Calculated properties

We ran MACE-MPA-0+D3(BJ) (machine-learned potential) on SbGaO3 (Pcca, orthorhombic) (remark: without LO-TO splitting) and found that its highest-frequency Γ mode without LO–TO splitting is 707 1/cm.
We ran r²SCAN on SnGe5N8 (F-43m, cubic) ((001)-plane biaxial strain: -1.6%) and found that its strain energy is 6.136 meV per atom and its average in-plane stress (tensile positive) is -5.998 GPa.
We ran PET-MAD-S 1.6 (machine-learned potential) on Cu2HgSiSe4 (I-42m, tetragonal) and found that its heat of formation is -0.35 eV atom⁻¹.
We ran HSE06 on RuPtGa2 (P4/mmm, tetragonal) and found that its electronic density of states near the Fermi level (within about 0.2 eV) is 0.151 states/eV per atom.
We ran HSE06 on Ga5PN3Sb (R3m, rhombohedral) and found that its V/N is 16.3 Å³/atom.
We ran optB88-vdW on L10 FePt (P4/mmm, tetragonal) (uniaxially strained by +3% along [100]) and found that its lowest zone-center optical phonon frequency (negative if imaginary) is 150.7 1/cm.
When PdAu4Sn (C2/m) is calculated with SevenNet-l3i5 (machine-learned potential), the lowest zone-center optical phonon frequency (negative if imaginary) is 39.20 1/cm.
We ran TASK on SrSnSe2 (Cm) and found that its hole eff. mass (directional harmonic avg.) is 0.172 m_e.
When HfZrNi4Al2 (P-6m2, hexagonal) is calculated with HSE06, the heat of formation is -0.67 eV atom⁻¹.
When unstrained TiCu2Al (Fm-3m) is measured, the volume is 13.66 Å³/atom (diffraction). We ran PET-OMat-S (machine-learned potential) on TiCu2Al (Fm-3m, cubic) (uniaxially strained by -1.5% along [110]) and found that its V/N is 13.6 Å³/atom.
When TiZrNi2 (Amm2) is calculated with vdW-DF-cx, the electronic density of states near the Fermi level (within about 0.2 eV) is 0.755 states/eV per atom and the average vF is 2.475 10⁵ m/s.
In the lab, MoS2 (P63/mmc) shows a highest zone-centre phonon of 470 cm⁻¹ (300 K, infrared reflectivity). When 3R-MoS2 is calculated with PET-OMat-S+D3(BJ) (machine-learned potential) (remark: without LO-TO splitting), the highest-frequency Γ mode without LO–TO splitting is 452 1/cm.
When MgZrSe2 (P63/mmc, hexagonal) is calculated with SevenNet-l3i5 (machine-learned potential), the elastic stiffness constant C44 is 37.42 GPa, the VRH Poisson's ratio is 0.301, the polycrystalline longitudinal sound velocity is 4.922 km/s, the shear sound speed (polycrystalline) is 2.628 km/s and the elastic Debye temperature θD is 317.0 K.
We ran HISS on L12 TiPd3 (Pm-3m) (+0.75% biaxial strain in the (111) plane) and found that its average vF is 3.259 10⁵ m/s, its strain energy is 2.015 meV per atom and its average in-plane stress (tensile positive) is 2.857 GPa.
When HfTiFe10 (C2/m) is calculated with AM05 (remark: doubtful), the electronic density of states near the Fermi level (within about 0.4 eV) is 0.812 states/eV per atom, the spin polarization near the Fermi level is -17.37 % and the largest single-site spin moment (m_max) is 2.302 Bohr magnetons.
When MgCdSi2P4 (I-4) (-1.2% biaxial strain in the (001) plane) is calculated with PET-MAD-S 1.6 (machine-learned potential) (remark: without LO-TO splitting), the highest-frequency Γ mode without LO–TO splitting is 474 1/cm.
When GaAl2N3 (P63mc, hexagonal) ((0001)-plane biaxial strain: -0.5%) is calculated with PBEsol, the strain energy is 0.808 meV per atom and the average in-plane stress (tensile positive) is -2.289 GPa.
We ran HSE06 on CoSi2 (P4/mmm) and found that its lowest zone-center optical phonon frequency (negative if imaginary) is 212.2 1/cm.
We ran r²SCAN on PdTl2F6 (Fm-3m, cubic) (remark: doubtful: two programs disagree under PBEsol) and found that its static εr is 12.5.
When TiIn (P21/m, monoclinic) is calculated with r²SCAN (remark: doubtful), the average vF is 2.548 10⁵ m/s.
We ran LDA on Hg3As2I2 (C2/m, monoclinic) and found that its lowest zone-center optical phonon frequency (negative if imaginary) is 29.13 1/cm.
When LaAgOSe (P4/nmm, tetragonal) (uniaxially strained by +2% along [001]) is calculated with HSE06 (remark: without LO-TO splitting), the highest-frequency Γ mode without LO–TO splitting is 444 1/cm.
We ran HSEsol on TiNb2Ru3 (P4/mmm) and found that its theoretical energy band gap is 0.00 eV.
When MgZn5S6 (P3m1, trigonal) is calculated with r²SCAN, the lowest zone-center optical phonon frequency (negative if imaginary) is 39.39 1/cm, the average high-frequency dielectric constant is 5.112, the mean long-wavelength refractive index is 2.261 and the linear birefringence (e-ray index minus o-ray index) is -0.014.
We ran r²SCAN on Sr2SeTe (P4/nmm, tetragonal) and found that its calculated density is 3.980 g/cm^3, its average nearest-neighbor distance is 3.012 Å, its unit-cell parameter a is 5.408 Å, its c is 10.89 Å and its Se-site bond length averaged over the 5 nearest neighbours is 2.936 Å.
We ran HSE06 on ScZrRuAu (P4mm) (remark: doubtful) and found that its average vF is 5.356 10⁵ m/s.
We ran Stillinger-Weber (force field) on HgZn4SeTe4 (Cm, monoclinic) ((001)-plane biaxial strain: +0.75%) and found that its lowest zone-center optical phonon frequency (negative if imaginary) is 41.92 1/cm.
We ran HSE06 on VMo3 (Immm, orthorhombic) and found that its V/N is 14.8 Å³/atom.
When SrCa3Ge4 (Cm, monoclinic) is calculated with PBEsol, the polycrystalline longitudinal sound velocity is 4.747 km/s, the shear sound speed (polycrystalline) is 2.862 km/s and the elastic Debye temperature θD is 322.1 K.
We ran PBEsol on NbV3CN3 (P3m1, trigonal) and found that its electrical resistivity at 300 K is 24.1 uOhm cm.
When InAl2NP2 (Imm2) is calculated with PET-OMat-S (machine-learned potential), the heat of formation is -0.55 eV atom⁻¹.
When AgInAt4 (I-4, tetragonal) is calculated with r²SCAN0+SOC, the theoretical direct band gap is 2.076 eV.